Task: estimate the DFT (r2SCAN) result for orthorhombic ordered Rb0.5Li0.5Br [Cmc2_1, orthorhombic].
Answer: volume per atom 31.7 Å^3/atom
As measured, Rb0.5Li0.5Br (Cmcm) has a volume of 31.56 Å³/atom (diffraction).

Q: What does hybrid DFT (HSE06) give for trigonal Li3YSb2 [P-3m1, trigonal]?
A: The volume per atom is 21.1 Å^3/atom.

Q: What does r²SCAN+rVV10 give for orthorhombic CdSnSBr2 [Cmcm, orthorhombic]?
A: The volume per atom is 27.1 Å^3/atom.

Task: estimate the r²SCAN+D4 result for tetragonal La2MoO6 [I-42m, tetragonal].
Answer: volume per atom 16.4 Å^3/atom
In the lab, it shows a volume of 14.85 Å³/atom (diffraction).

Task: estimate the r²SCAN+rVV10 result for CuTeSCl [P21/c].
Answer: volume per atom 23.9 Å^3/atom

Task: estimate the DFT (r2SCAN) result for LaAl3P4 [Ama2].
Answer: volume per atom 21.2 Å^3/atom

Task: estimate the DFT (r2SCAN) result for tetragonal molybdenum diphosphide [I4/mcm, tetragonal].
Answer: volume per atom 14.6 Å^3/atom

Q: What does r²SCAN+rVV10 give for NiBi6Br [Cm] (no spin)?
A: The volume per atom is 31.3 Å^3/atom.